formula & space group & functional & V/N [Å^3/atom] & experiment \\
\hline
TiZr$_{2}$Sc$_{4}$O$_{12}$ & R$\bar{3}$, no. 148 & GGA-PBE & 11.7 & - \\
Hf$_{2}$CO & R$\bar{3}$m, no. 166 & MACE-MPA-0 (machine-learned potential) & 12.2 & - \\
SnZrC$_{2}$ & P$\bar{4}$m2, no. 115 & GGA-PBEsol & 16.2 & - \\
MoNbS$_{4}$ & Pmn2$_{1}$, no. 31 & PET-MAD-S 1.6 (machine-learned potential) & 18.8 & - \\
NaC & Immm & GGA-PBE & 18.1 & volume 18.05 Å³/atom (diffraction) \\
D019 lanthanum trialuminide & - & SevenNet-l3i5 (machine-learned potential) & 22.3 & - \\
Ge$_{2}$Sc$_{2}$SeTe$_{4}$ & Cm, no. 8 & GGA-PBEsol & 27.0 & - \\
Bi8O8Te3Se & C2/m & r2SCAN+D4 & 19.7 & - \\
Mg3Cd3Se5S & P31m & LAK & 27.8 & - \\
Bi2Sb2Te5Se & Pm & PBE+D3(BJ) & 31.7 & - \\
Nb$_{2}$Hf$_{2}$C$_{2}$PN & I4/mmm, no. 139 & vdW-DF-cx & 12.8 & - \\
Ag2TiWO6 & R3 & MS2 & 11.6 & - \\
hexagonal lanthanum oxysulfide & - & SevenNet-0 (machine-learned potential) & 19.9 & volume 19.70 Å³/atom (diffraction) \\
AlGaInAs$_{3}$ & P6$_{3}$mc, no. 186 & MACE-MPA-0 (machine-learned potential) & 25.5 & - \\
tungsten & Im$\bar{3}$m, no. 229 & GGA-PBE & 16.1 & volume 15.85 Å³/atom (298 K, diffraction) \\
ordered Hf$_{0.5}$Ti$_{0.5}$Si & Pmn2$_{1}$, no. 31 & GGA-PBEsol & 15.7 & - \\
delafossite copper indium oxide & R$\bar{3}$m, no. 166 & PET-OMAD-S (machine-learned potential) & 13.7 & volume 13.60 Å³/atom (diffraction) \\
AuPtBa$_{2}$As$_{2}$ & Amm2, no. 38 & GGA-PBEsol & 25.9 & - \\
orthorhombic lanthanum scandate & - & GGA-PBE & 13.6 & volume 13.31 Å³/atom (diffraction) \\
Ni$_{2}$CoFe & P4mm, no. 99 & GGA-PBEsol & 10.6 & - \\
ordered In$_{0.75}$Ga$_{0.25}$Se$_{0.75}$S$_{0.25}$ & Pm, no. 6 & PET-OMat-S+D3(BJ) (machine-learned potential) & 27.3 & - \\
ordered MoSe$_{1.75}$S$_{0.25}$ & R3m, no. 160 & PBE+D3(BJ) & 19.4 & - \\
NiPt$_{2}$Fe & R3m, no. 160 & GGA-PBE & 13.8 & - \\
ordered Al$_{1.5}$In$_{0.5}$PO$_{5}$ & P1, no. 1 & SevenNet-l3i5+D3(BJ) (machine-learned potential) & 10.4 & - \\